When La2Bi9SnO2Se7 [Cm] is calculated with r²SCAN, the volume is 30.0 Å^3/atom.
When Ca3O(CO4) [Cmcm] is calculated with r²SCAN, the volume is 11.4 Å^3/atom.
When KSb [P3221] is calculated with HSE06+D3, the volume is 36.5 Å^3/atom. In the lab, KSb (P21/c) shows a volume of 37.95 Å³/atom (diffraction).
We ran r²SCAN on Ru3Ge [P4/mmm] and found that its volume is 13.6 Å^3/atom.
We ran r²SCAN on Ba3HfO4(O2) [P2/m] and found that its volume is 17.4 Å^3/atom.
When Cu3VO4 [I-42m] is calculated with r²SCAN+U+rVV10, the volume is 11.3 Å^3/atom.
When K2Pd3Ge3 [P4/nmm] is calculated with r²SCAN+rVV10, the volume is 21.8 Å^3/atom.
We ran r²SCAN+rVV10 on DyH2Cl [P-3m1] and found that its volume is 14.3 Å^3/atom.
When Sc3Ni13B2 [P6/mmm] is calculated with r²SCAN, the volume is 11.8 Å^3/atom.
We ran r²SCAN on Sc6Sb3N5 [P-3m1] and found that its volume is 15.4 Å^3/atom.
When La2Ce4O11 [C2/m] is calculated with r²SCAN, the volume is 15.0 Å^3/atom.
When SnMoO4F2 [P-1] is calculated with r²SCAN+rVV10, the volume is 12.1 Å^3/atom.